DFT results

Compound & Symmetry & System & Theory & Result & experiment \\
\hline
Hg$_4$SbB$_3$O$_{10}$ & Cm & - & PBE & density 6.665 g/cm3; mean nearest-neighbor separation 1.613 Å; a 7.893 Å; unit-cell edge length b 16.07 Å; unit cell dimension c 4.498 Å; β angle of the conventional unit cell 102.7 ° & - \\
LiCaHfNbO$_6$ & F-43m & - & PBEsol & density 5.365 g/cm3; mean nearest-neighbor separation 2.144 Å; a 8.005 Å; average of the 12 shortest interatomic distances from the Li site 2.831 Å & - \\
Zn2Hg2Se3Te & Pm & at 8 GPa & PBEsol & density 8.332 g/cm3; mean nearest-neighbor separation 2.442 Å; minimum first-shell distance around Te 2.579 Å; distance from tellurium to the furthest atom in its first coordination sphere 2.781 Å; ΔV/V -16.69 % & - \\
β-TaNO & - & - & PBEsol & density 11.02 g/cm3; mean nearest-neighbor separation 2.023 Å; a 4.958 Å; unit-cell edge length b 5.028 Å; unit cell dimension c 5.178 Å; β angle of the conventional unit cell 99.82 ° & a = 4.967, b = 5.035, c = 5.183 Å (baddeleyite (monoclinic), 300 K, powder XRD, on the paper's own axes) \\
MnGa & P213 & - & PBE & density 7.306 g/cm3; mean nearest-neighbor separation 2.549 Å; a 4.839 Å; average of the 13 shortest interatomic distances from the Ga site 2.778 Å & - \\
MoW$_2$N$_3$ & I4/mmm & - & r²SCAN & density 13.61 g/cm3; mean nearest-neighbor separation 2.122 Å; a 2.897 Å; unit cell dimension c 14.70 Å; average of the 6 shortest interatomic distances from the Mo site 2.331 Å & - \\
NaHgB$_2$C$_2$ & P-3m1 & - & rVV10 & density 6.329 g/cm3; mean nearest-neighbor separation 1.988 Å; a 2.802 Å; unit cell dimension c 10.39 Å; average of the 12 shortest interatomic distances from the Na site 2.671 Å & - \\
Sr$_{10}$As$_5$ClBr$_4$ & R-3m & - & PBEsol & density 4.211 g/cm3; mean nearest-neighbor separation 3.102 Å; a 4.495 Å; unit cell dimension c 108.6 Å; average of the 6 shortest interatomic distances from the Sr site 3.170 Å & - \\
A15 Nb$_3$Ga & - & ε_[001] = -1.5%, uniaxial & PBE & density 8.387 g/cm3; mean nearest-neighbor separation 2.635 Å; minimum first-shell distance around Ga 2.871 Å; distance from gallium to the furthest atom in its first coordination sphere 2.899 Å; average transverse strain 0.509 % & - \\
SbNbO$_4$ & P2$_1$/c & - & r²SCAN & density 5.504 g/cm3; mean nearest-neighbor separation 1.915 Å; a 7.618 Å; unit-cell edge length b 5.383 Å; unit cell dimension c 8.360 Å; β angle of the conventional unit cell 101.2 ° & SbNbO4 (stibiocolumbite, Pna21): density 5.68 g/cm³ (calculated from unit cell, X-ray) \\
LiAlTi$_2$O$_6$ & Pmm2 & - & PBE & density 2.818 g/cm3; a 3.215 Å; unit-cell edge length b 8.325 Å; unit cell dimension c 4.968 Å & - \\
CsCl-type RuSi & Pm-3m & -1.5% biaxial strain in the (110) plane & PBEsol & density 8.840 g/cm3; mean nearest-neighbor separation 2.483 Å; minimum first-shell distance around Ru 2.483 Å; distance from ruthenium to the furthest atom in its first coordination sphere 2.532 Å; strain perpendicular to the (110) plane 1.415 % & unstrained RuSi (β, B2, Pm-3m): density 8.5 g/cm³ \\
BaSrNiWO$_6$ & F-43m & ε_[001] = +0.8%, uniaxial & r²SCAN & density 7.316 g/cm3; mean nearest-neighbor separation 2.120 Å; minimum first-shell distance around Sr 2.819 Å; distance from strontium to the furthest atom in its first coordination sphere 2.833 Å; average transverse strain -0.243 % & - \\
sudburyite (PdSb) & - & - & PBEsol & density 9.406 g/cm3; mean nearest-neighbor separation 2.740 Å; a 4.087 Å; unit cell dimension c 5.568 Å; average of the 8 shortest interatomic distances from the Pd site 2.751 Å & density 9.37 g/cm³ (sudburyite), a = 4.078, c = 5.591 Å (NiAs type) \\
ordered Ga$_{0.5}$Al$_{1.5}$O$_3$ & R-3 & R-3 chemical order, 50% hetero-pairs & PBEsol & density 4.625 g/cm3; mean nearest-neighbor separation 1.870 Å; a 4.833 Å; unit cell dimension c 26.27 Å & - \\
ZnSiP$_2$ & R3m & - & rev-vdW-DF2 & density 3.336 g/cm3; mean nearest-neighbor separation 2.258 Å; a 3.801 Å; unit cell dimension c 18.55 Å; average of the 3 shortest interatomic distances from the Zn site 2.288 Å & ZnSiP2 (I-42d): density 3.39 g/cm³ (X-ray) \\